DFT results

formula	space group	functional	Reuss lower bound on the bulk modulus at T = 300 K from GGA-PBEsol [GPa]	experimental value
CaB2O4	C2/c	PBEsol, Reuss's bound at 300 K	64	-
Cd2(CN2)F2	P2/m	PBEsol, Reuss's bound at 300 K	29	-
VTi4Si3	I4/mcm, tetragonal	PBEsol, Reuss's bound at 300 K	158	-
Sr4BaO5	I4/m, tetragonal	PBEsol, Reuss's bound at 300 K	84.4	-
IrNaCs2F6	Fm-3m, cubic	PBEsol, Reuss's bound at 300 K	34.8	-
zinc blende MgSe	-	PBEsol, Reuss's bound at 300 K	46.5	MgSe (Fm-3m): bulk modulus 62.8 GPa (powder, energy-dispersive X-ray diffraction under pressure)
NaB3O5	Cc, monoclinic	PBEsol, Reuss's bound at 300 K	18	-
Co3LuB2	P6/mmm, hexagonal	PBEsol, Reuss's bound at 300 K	226.1	-
ZnP2	Pna21	PBEsol, Reuss's bound at 300 K	75	ZnP2 (P43212): bulk modulus 62.91 GPa (listed as experimental)
CdRh	Pm-3m, cubic	PBEsol, Reuss's bound at 300 K	153	-
BiHgCs6F2	Fm-3m, cubic	PBEsol, Reuss's bound at 300 K	11	-
TaAcO4	C2/c, monoclinic	PBEsol, Reuss's bound at 300 K	110	-
GdScBe2Si2	P-6m2	PBEsol, Reuss's bound at 300 K	94	-
half-Heusler PtTiGe	-	PBEsol, Reuss's bound at 300 K	162.5	-
GaRh2NaP	I4mm, tetragonal	PBEsol, Reuss's bound at 300 K	100	-
Lu3PS3	Pm-3m, cubic	PBEsol, Reuss's bound at 300 K	83.3	-